DFT results

A7 phosphorus (R3̄m, No. 166)
functional: HSE06
computed band gap: 0.0 eV
experimental value: P (orthorhombic black phosphorus (A17), Cmce): band gap 0.35 eV

monoclinic In₃NAsSb (Cm, No. 8)
functional: PBEsol
computed band gap: 0.0 eV

trigonal InGaSb₂ (P3m1, No. 156), (112̄0) surface plane, d_slab = 4.5 Å
functional: PBEsol+D3
computed band gap: 1.4 eV
experimental value: bulk Ga0.5In0.5Sb (alloy, F-43m): band gap 0.43 eV

CuSbS2 (Pmn21), (100) surface, 7.7 Å film
functional: PBEsol
computed band gap: 0.0 eV
experimental value: bulk CuSbS2 (phase not stated): band gap 1.55 eV (300 K, indirect, optical absorption)